When Zn$_3$S$_2$Se (space group Cm, No. 8) (Imm2 order) is calculated with PET-OMAD-S (machine-learned potential), the cell volume per atom is 20.2 A^3/atom.
When In$_2$GeSiO$_7$ (space group Cm, No. 8) (+3.6% biaxial strain in the (001) plane) is calculated with PBE (remark: doubtful), the harmonic mean of the directional hole effective masses is 6.438 m_e.
When Zn$_3$SeTe$_2$ (space group P3m1, No. 156) is calculated with HSE06, the calculated direct band gap is 1.778 eV.
When In2GaAlO6 (space group R3) (+1.5% biaxial strain in the (10-10) plane) is calculated with SevenNet-0+D3(BJ) (machine-learned potential), the energy relative to the unstrained structure is 4.081 meV atom⁻¹ and the mean in-plane normal stress in the tension-positive convention is 3.883 GPa.
We ran PBEsol on CuAu-ordered In$_{0.5}$Ga$_{0.5}$P (space group P$\bar{4}$m2, No. 115) (+1.5% uniaxial strain along [110]) and found that its lowest q = 0 optical phonon frequency ν$_{opt}$ (minus sign if imaginary) is 79.40 1/cm.
When Sn$_2$CSi (space group P2$_1$/m, No. 11) is calculated with r2SCAN, the lowest q = 0 optical phonon frequency ν$_{opt}$ (minus sign if imaginary) is 63.57 1/cm.
Experiment gives CdTe (F-43m) a highest zone-centre phonon of 141 cm⁻¹ (Raman scattering). We ran PBEsol on wurtzite cadmium telluride (space group P6$_3$mc, No. 186) (remark: without LO-TO splitting) and found that its highest-frequency Γ mode without LO–TO splitting is 145 1/cm.
We ran PW91 on ordered Ge$_{0.875}$Si$_{0.125}$ (space group Amm2, No. 38) and found that its cell volume per atom is 23.6 A^3/atom.
We ran PBE+D3 on mohite (dicopper tin trisulfide) (-1.6% biaxial strain in the (100) plane) and found that its energy relative to the unstrained structure is 4.535 meV atom⁻¹ and its mean in-plane normal stress in the tension-positive convention is -2.273 GPa.
When a sheet of VS2 is calculated with LDA (VWN), the net magnetic moment μ is 0.20 μB/atom.
We ran CHGNet 0.3.0+D3(BJ) (machine-learned potential) on PbZnI4 (space group P3m1) and found that its cell volume per atom is 35.6 A^3/atom.
We ran LDA on AlGaAg$_2$O$_4$ (space group P$\bar{3}$m1, No. 164) and found that its cell volume per atom is 11.2 A^3/atom.